Nb4CN2 in #139, (1 0 0) slab, 11.1 Å film by DFT-PBE => mean distance to the nearest neighbour 2.133 Å, distance between the film's outermost nuclei 9.215 Å, shortest distance between two atoms 2.069 Å
CsPbI2Br perovskite in #123 by HSE06@PBE => computed band gap 1.82 eV
Mn3CuAu2Sn2 in #38 by AM05 (remark: doubtful: it includes the strain energy of another functional's geometry) => energy of mixing from Mn3Cu3Sn2 and Mn3Au3Sn2 in the Amm2 structure -1.393 meV/atom
Hg3ZnSe2Te2 in #1, neutral vacancy on the Hg sublattice (next to 1 Se and 3 Te), 32-atom cell, from the pure elements by WC (remark: doubtful: it includes the strain energy of another functional's geometry) => formation energy 1.54 eV
LiNbO2 in P63/mmc, Ti substituting for Nb, under +1% of biaxial strain in the (0001) plane, 1 in 8 by DFT-PBE (remark: doubtful) => net spin moment of the cell 0.117 μB, largest spin moment on one atom 0.044 μB
rock-salt MgS, (0 0 1) slab, 7.8 Å film by DFT-PBE => surface energy 0.41 J/m²
AlN, (10-10) slab, 10.8 Å film by DFT-PBE => electron affinity 3.04 eV; vs observed: AlN (P63mc): electron affinity 1.9 eV
SrPtIn2 in #63, (0 0 1) slab, 11.8 Å film by DFT-PBEsol => surface energy 1.00 J/m²
Mo2Se2STe, sheet by hybrid DFT (HSE06) => ionization energy 5.67 eV
O3-NaTiO2 in R-3m by DFT-PBEsol => density of states within about 0.4 eV of the Fermi level 0.488 states/eV per atom
NaBiTe2 in #166, substitutional Sn on the Bi site, 1 in 7 by hybrid DFT (HSE06) => computed widest gap near the Fermi level 0.730 eV, computed gap between filled and empty levels 0.211 eV, net spin moment of the cell 1 μB, largest spin moment on one atom 0.175 μB
FeIn2S4 in #141 by DFT (LDA) => density of states within about 0.4 eV of the Fermi level 0.404 states/eV per atom, spin polarisation near the Fermi level -84.81 %, largest spin moment on one atom 3.158 μB
YScAl3N5 in #44 by PET-MAD-S 1.6 (machine-learned potential) => formation energy -1.48 eV per atom
ordered In0.75Ga0.25N in #160, (11-20) slab, 8.6 Å film by hybrid DFT (HSE06) => computed smallest direct gap 1.368 eV
Al7P3SbAs3 in #1 by vdW-DF-cx (remark: doubtful: it includes the strain energy of another functional's geometry) => formation energy -0.47 eV per atom
ordered Si0.625Ge0.375 in #215 by DFT (r2SCAN) => shear modulus (Hill average) 63.96 GPa, Young's modulus (Hill average) 154.3 GPa, energy of mixing from Ge and Si in the Fd-3m structure 17.84 meV/atom, Poisson's ratio (Hill average) 0.206, Vickers hardness (empirical estimate) 9.658 GPa, longitudinal speed of sound in a polycrystal 7.006 km/s
rock-salt PbSe, (1 1 0) slab, 4.4 Å film by revTPSS (remark: doubtful: it includes the strain energy of another functional's geometry) => surface energy 0.24 J/m²
Mg5ZnO6 in #12, substitutional N on the O site (next to 6 Mg), 1 in 12 by DFT-PBE => lattice constant a 15.79 Å, lattice constant b 3.018 Å, lattice constant c 5.227 Å, mean distance from the doped site to its 6 nearest neighbours 2.155 Å, change in volume per atom 1.217 %
In2AlGaO6 in #8 by DFT (LDA) (remark: doubtful) => hole mass (harmonic mean over directions) 8.227 m_e
MnS in R-3m, Cd substituting for Mn, 1 in 14 by DFT-PBE (remark: doubtful) => substitution energy 0.27 eV
2H-CuAlO2 in #194 by hybrid DFT (HSE06) => computed smallest direct gap 3.946 eV
epsilon-InSe by rSCAN => computed smallest direct gap 0.697 eV; vs observed: band gap 1.31 eV (4 K, near-band-edge photoluminescence peak)
TiVO4 in #113 by MACE-MPA-0 (machine-learned potential) => bulk modulus 195 GPa
Bi2Sb2S3Te3, substitutional Ge on the Sb site (site 1 of 2) in a sheet, 1 in 4 by PW91 (remark: doubtful: the moment doesn't fit the electron count, so bands are partly filled on this k-mesh) => computed widest gap near the Fermi level 0.443 eV, computed gap between filled and empty levels 0.000 eV